[PBEsol] SnMn2S4 (space group Cmmm): net magnetic moment = 0.00 μB/atom
[HSE06] Hf2IrRh (space group Fm-3m), on the lattice of Y2IrRh: calculated band gap = 0.00 eV
[r2SCAN+SOC] Nb3Rh (space group Pm-3n), +1.5% biaxial strain in the (001) plane, other dimensions held: calculated band gap = 0.00 eV; vs expt.: unstrained Nb3Rh (Pm-3n): band gap = 0 eV (a metal, no gap)
[DD-RSH-CAM] thortveitite (Sc2Si2O7), under biaxial strain of +1.5% in the (100) plane: calculated band gap = 8.75 eV
[PBEsol] Sc4As3Se (space group Pm-3m): formation energy = -1.53 eV/atom
[PET-OMat-S (machine-learned potential)] Pt2FeCo (space group I-4m2) (remark: not the ground state): bulk modulus = 132 GPa
[PET-OMat-S (machine-learned potential)] Ag3Li5 (space group Cmmm) (remark: doubtful: it relaxed to a cell whose proportions differ from the given one's by over 8%): shear modulus (Hill average) = 9.42 GPa, Young's modulus (Hill average) = 25.69 GPa, Poisson's ratio (Hill average) = 0.364, longitudinal speed of sound in a polycrystal = 3.119 km/s, transverse speed of sound in a polycrystal = 1.442 km/s, elastic Debye temperature = 190.3 K
[PBEsol] In3Au (space group Pmm2) (remark: without LO-TO splitting): highest zone-center phonon frequency = 131 cm-1
[r2SCAN] RuSbAs (space group Pmn2_1) (remark: doubtful): hole mass (harmonic mean over directions) = 0.533 m_e
[AM05] Ag2RbKO4 (space group Amm2), P = 10 GPa: volume = 15.0 Å³/atom
[HSE06] D019 GaFe3: calculated band gap = 0.00 eV
[PBEsol] Cd2Zn3S2Se3 (space group Imm2) (remark: doubtful): static dielectric constant = 10.4
[HSE06] SnSrSc2O6 (space group R3), at the lattice parameters of Sc2CaSnO6: calculated smallest direct gap = 5.246 eV
[PBEsol] NaAlSnTeSe3 (space group P1), at 2 GPa (remark: without LO-TO splitting): highest zone-center phonon frequency = 385 cm-1
[r2SCAN] Nb2MoRu (space group Fm-3m): bulk modulus = 242 GPa
[HLE16] AlGaN2 (space group R3m), [11-20] axis strained by +1%, remaining dimensions unchanged: calculated band gap = 3.36 eV